First-principles data

Within PET-OMAD-S (machine-learned potential), high tridymite (SiO2) (-0.8% strain applied along the [0001] axis) is found to have an energy relative to the unstrained cell of 0.678 meV/atom and a uniaxial stress, positive in tension of -1.581 GPa.
rock-salt InN (#225) was studied in DFT (LDA), where its bulk modulus equals 181 GPa. In experiments on it, the bulk modulus is 170 GPa.
Si2GeO6 (C222) (+1% uniaxial strain along [100]) was studied in PET-OMat-S (machine-learned potential), where its volume equals 14.9 Å³/atom.
Within DFT-PBE, Pt2CuAl5 (Pm) (+3% biaxial strain in the (010) plane, other dimensions held) is found to have a density of states within about 0.2 eV of the Fermi level of 0.303 states/eV per atom.
Within DFT-PBEsol, Sn2SiGeO8 (#65) is found to have an electron effective mass of 0.23 m_e.
Within LAK, IrC (Pnma) is found to have a density of states within about 0.2 eV of the Fermi level of 0.257 states/eV per atom.
w-BAs was studied in PET-OMat-S (machine-learned potential), where its volume equals 14.0 Å³/atom. In the lab, BAs (F-43m) shows a volume of 13.63 Å³/atom (diffraction).
tetrataenite (NiFe) ((001)-plane biaxial strain: -1%) was studied in RPBE, where its density of states within about 0.2 eV of the Fermi level equals 0.583 states/eV per atom, its mean Fermi velocity equals 4.959 10⁵ m/s, its spin polarisation near the Fermi level equals -38.04 % and its largest spin moment on one atom equals 2.649 μB. Measurements on unstrained NiFe (alloy, Fm-3m) find an ordered moment of 2.6 μB (for Fe, neutron diffuse scattering).
Al2Ga (#139) (under 4 GPa pressure) was studied in DFT-PBEsol, where its lattice constant a equals 2.867 Å, its lattice constant c equals 11.44 Å, its density equals 4.368 g/cm³, its mean distance to the nearest neighbour equals 2.781 Å and its mean distance from the Ga site to its 12 nearest neighbours equals 2.812 Å.
Zr2HfGeO8 (#115) (under 2.5 GPa pressure) was studied in DFT-PBE, where its lattice constant a equals 3.536 Å, its lattice constant c equals 10.64 Å, its density equals 7.013 g/cm³, its mean distance to the nearest neighbour equals 2.015 Å, its shortest distance from O to its first shell of neighbours equals 1.975 Å and its longest distance from O to its first shell of neighbours equals 2.036 Å.
PtTi3Si4 (#6) was studied in DFT-r2SCAN, where its volume equals 14.8 Å³/atom.
Within MACE-MPA-0 (machine-learned potential), GeBiInTe4 (#119) is found to have a volume of 32.3 Å³/atom.
Within rev-vdW-DF2, ordered Hf0.5Zr0.5O2 (#115) (remark: without LO-TO splitting) is found to have a highest zone-center phonon of 654 cm-1.
Within DFT (LDA), rhombohedral Sb2Se3 (#166) is found to have a shear modulus (Hill average) of 30.95 GPa, a Young's modulus (Hill average) of 77.75 GPa, an elastic constant C11 of 105.6 GPa, an elastic constant C12 of 30.01 GPa, an elastic constant C13 of 36.82 GPa and an elastic constant C33 of 67.75 GPa.
PdPtGe (#119) (keeping the PtNiGe lattice) was studied in DFT (LDA), where its density of states within about 0.2 eV of the Fermi level equals 0.237 states/eV per atom and its mean Fermi velocity equals 11.16 10⁵ m/s.
Cd7Se2Te5 (R3m) was studied in DFT-r2SCAN, where its volume equals 33.4 Å³/atom.